DFT results

SrIn2As2 (P63/mmc) by LAK → V/N 30 Å³/atom
cubic vanadium monoxide by GGA-PBE → ΔEf -1.7 eV/atom [experiment: formation enthalpy -431.8 kJ/mol (face-centred cubic, 298 K)]
hexagonal BaMnO3 (barium manganite) (P6_3mc) by vdW-DF3-opt2 → V/N 13 Å³/atom [experiment: BaMnO3 (P63/mmc): volume 13.54 Å³/atom (diffraction)]
goslarite (ZnSO4·7H2O) by RPBE → bulk modulus B 15 GPa
melilite-type strontium magnesium disilicate by r²SCAN+rVV10 → E_coh 6.23 eV/atom
Heusler Mn2VGa (Fm-3m) by rev-vdW-DF2 → spin moment of manganese 1.33 μ_B, spin moment of vanadium 0.68 μ_B [experiment: ordered moment 1.28 μB (for Mn, with roughly 8% anti-site disorder, at 6 K, by neutron diffraction), ordered moment 0.71 μB (for V, 295 K, neutron diffraction at room temperature)]
rhombohedral TlBiTe2 (thallium bismuth telluride) (R-3m) by RPBE → V/N 38 Å³/atom
tetragonal ZrAu2 (I4/mmm) by rVV10 → V/N 20 Å³/atom
CaGeO3 perovskite (Pnma) by PBE+D3 → C33 304 GPa, C44 116 GPa, C66 134 GPa
NbCo3 (P63mc) by HSE06+D3 → spin moment of niobium 0.50 μ_B, spin moment of cobalt 2.11 μ_B
orthorhombic Ba2GdInSe5 (Cmc2_1) by revPBE → ΔEf -1.6 eV/atom
orthorhombic BiMn2O5 (Pbam) by vdW-DF3-opt2, Reuss's bound, as under hydrostatic pressure → bulk modulus B 146 GPa [experiment: bulk modulus 138 GPa (synchrotron powder XRD in diamond anvil cell)]
Cs2HgSe2 (Pbam), on the r2SCAN+rVV10 structure by CAM-B3LYP → calculated minimum vertical gap between the valence and conduction bands 5.54 eV [experiment: optical gap 3.0 eV (at an unstated temperature, by diffuse reflectance, on a powder)]
cubic MnGa4 (Im-3m) by RPBE → cell parameter a 5.653 angstrom [experiment: a = 5.596 Å (cubic PtHg4 type, 300 K, powder X-ray diffraction)]
rock-salt LaS (Fm-3m) by HSE06+D3 → V/N 24 Å³/atom [experiment: volume 24.24 Å³/atom (diffraction)]
K3Ta2AsS11 (Cc), on the r2SCAN structure by HISS → calculated energy gap 3.2 eV [experiment: optical gap 2.21 eV (powder, electronic absorption spectroscopy)]